Calculated properties

Compound & System & Functional & V/N [Å³/atom] & experimental value \\
\hline
C54-TiSi₂ & -1.6% equibiaxial strain in (100) & DFT-r2SCAN & 13.6 & unstrained TiSi2 (Fddd): volume 14.14 Å³/atom (diffraction) \\